| Crystal | Symmetry | System | Functional | Result | measured |
|---|---|---|---|---|---|
| CdAgPO4 | Cmcm | -0.5% biaxial strain in the (001) plane | GGA-PBEsol | cell parameter a 5.540 Å; unit-cell edge length b 8.998 Å; lattice parameter c 6.912 Å; D$_{calc}$ 6.077 g/cm3; nearest-neighbor distance averaged over all atoms 1.757 Å; minimum distance from P to its nearest neighbors 1.540 Å | - |
| Mg4GeSiO8 | P3m1 | - | PBEsol+D3(BJ) | formation energy -2.66 eV per atom | - |
| MnFeAs | No. 129 | +1.5% uniaxial strain along [110] | GGA-PBE | V/N 13.6 Å³/atom | unstrained MnFeAs (P4/nmm): volume = 14.00 Å³/atom (diffraction) |
| LuLaIr$_6$B$_4$ | No. 191 | +3% uniaxial strain along [0001] | GGA-PBE | density of electronic states g(E) within roughly 0.4 eV on either side of the Fermi level 0.368 states/eV per atom; uniaxial tensile stress (negative in compression) 7.996 GPa | - |